First-principles data

In4GaBi5 (space group I-4m2, No. 119); PET-OMAD-S (machine-learned potential); B0 36 GPa
CoCuAl2 (space group P4mm); MACE-MPA-0 (machine-learned potential); average volume per atom 12.8 Å³ per atom
LaAuSn (space group P63mc, No. 186); r²SCAN; calculated electronic band gap 0.00 eV
Sc2TeSe (space group P3m1, No. 156); optB88-vdW; calculated electronic band gap 0.00 eV
Ti2CdPb (space group Pmmm, No. 47); PET-OMAD-S (machine-learned potential); lowest zone-center optical phonon frequency (negative if imaginary) 72.69 cm⁻¹
FeNiO2 (space group P4/mmm); GGA-PBEsol; density of electronic states g(E) within roughly 0.2 eV on either side of the Fermi level 0.890 states/eV per atom; mean magnitude of the group velocity on the Fermi surface 2.059 10⁵ m/s; spin polarization ratio near the Fermi energy -57.35 %; maximum site-projected spin moment 3.544 Bohr magnetons
WMoO6, sheet, +1.5% uniaxial strain along a shortest lattice vector, other dimensions held; rev-vdW-DF2 (remark: doubtful); ionization potential (IP) 8.18 eV
Y2TiAlO6 (space group P4/mmm, No. 123); r²SCAN; average volume per atom 10.8 Å³ per atom
HfZrSi4 (space group Amm2, No. 38); MACE-MPA-0 (machine-learned potential); Voigt–Reuss–Hill shear modulus 106.3 GPa; E_Hill 256.2 GPa
tetragonal lanthanum dicarbide (space group I4/mmm, No. 139), -0.8% uniaxial strain along [001]; r²SCAN; lowest zone-center optical phonon frequency (negative if imaginary) 279.3 cm⁻¹
delta-hafnium nitride; LDA; E_form -2.15 eV atom⁻¹ [experimental value: formation enthalpy -369.4 kJ/mol, or -1.914 eV/atom (NaCl type)]
BiSb3SeTe5 (space group Cm, No. 8); HSE06@PBE (remark: doubtful: the gap is so narrow that the bands may be crossed or inverted); calculated electronic band gap 0.02 eV
galena (PbS) (space group Fm-3m), -1.5% biaxial strain in the (001) plane; GGA-PBE (remark: doubtful); lowest zone-center optical phonon frequency (negative if imaginary) 39.49 cm⁻¹
Y2Al3BN6 (space group Cm), at 3 GPa; GGA-PBE; calculated minimum direct band gap 2.299 eV
Al2AsSb (space group R3m, No. 160), +1.6% biaxial strain in the (10-10) plane; PBE0@PBE; calculated electronic band gap 1.50 eV
theta-CuGa2, +4.5% biaxial strain in the (001) plane; PET-OMat-S (machine-learned potential); lowest zone-center optical phonon frequency (negative if imaginary) 53.71 cm⁻¹
InS (space group C2/m); optB88-vdW (remark: without LO-TO splitting); top zone-centre optical mode 282 cm⁻¹ [experimental value: InS (Pnnm): highest zone-centre phonon 317.6 cm⁻¹ (single crystal, 300 K, Raman scattering)]
Mg5S4Se (space group I4/mmm, No. 139); SevenNet-0 (machine-learned potential); average volume per atom 18.5 Å³ per atom
YTaO4 (yttrium tantalate) (space group P-4m2, No. 115); GGA-PBE (remark: doubtful); directional harmonic mean hole mass ⟨1/mh*⟩⁻¹ 1.426 mₑ
TiZrGeSi3 (space group C222, No. 21); GGA-PBE (remark: doubtful: it includes the strain energy of another functional's geometry); E_form -0.50 eV atom⁻¹
HfZrO4 (space group P-4m2), -0.8% uniaxial strain along [110]; WC (remark: doubtful); directional harmonic mean hole mass ⟨1/mh*⟩⁻¹ 1.245 mₑ
Se (selenium) (space group P3121, No. 152), -1% uniaxial strain along [0001]; PBE+D3(BJ); lattice parameter a 4.065 Å; c 5.082 Å; ρ_calc 5.410 g/cm^3; avg. NN distance rNN 2.441 Å; shortest Se–X distance (X in the first shell) 2.441 Å; d_max from Se to its first coordination shell 2.441 Å [experimental value: unstrained Se (gray (metallic), hexagonal, P3121): density 4.81 g/cm³ (293 K); unstrained Se (gray hexagonal, P3121): a = 4.366, c = 4.954 Å]
SiC (silicon carbide) (space group Cm, No. 8); RPBE; average volume per atom 11.4 Å³ per atom [experimental value: SiC (R3m): volume 10.33 Å³/atom (diffraction)]
WMoS2Se2 (space group P-6m2, No. 187), -1.5% biaxial strain in the (0001) plane; GFN1-xTB (tight binding) (remark: doubtful: it relaxed to a cell whose proportions differ from the given one's by over 8%); average volume per atom 17.7 Å³ per atom
Co2Ni3Cu2 (space group Cm, No. 8), +1.6% uniaxial strain along [001], other dimensions held; GGA-PBEsol; net spin moment 0.69 μB per atom
LaSc5Al2O12 (space group Cm); r²SCAN; electron band mass 2.90 mₑ
VMn2Tl (space group Fm-3m, No. 225), on the lattice of VMn2Al; GGA-PBE (remark: doubtful); density of electronic states g(E) within roughly 0.2 eV on either side of the Fermi level 0.786 states/eV per atom; mean magnitude of the group velocity on the Fermi surface 2.081 10⁵ m/s; spin polarization ratio near the Fermi energy -75.85 %; maximum site-projected spin moment 1.179 Bohr magnetons
NbWCN (space group Pmma, No. 51), -3% biaxial strain in the (001) plane; PET-OMAD-S (machine-learned potential); average volume per atom 10.0 Å³ per atom
CuPt-type InAlP2; LDA; electron band mass 0.31 mₑ
Ge3Sn (space group P-4m2, No. 115); GGA-PBEsol; ρ_calc 5.445 g/cm^3; avg. NN distance rNN 2.526 Å; lattice parameter a 4.165 Å; c 5.917 Å; average Sn-site bond length (4 nearest neighbors) 2.617 Å
SnGeS2 (space group P4/mmm, No. 123); r²SCAN; average volume per atom 22.2 Å³ per atom
alpha-cadmium sulphate, -1.5% biaxial strain in the (001) plane; PET-OMAD-S (machine-learned potential); strain energy per atom 2.069 meV per atom; average in-plane stress (tensile positive) -1.755 GPa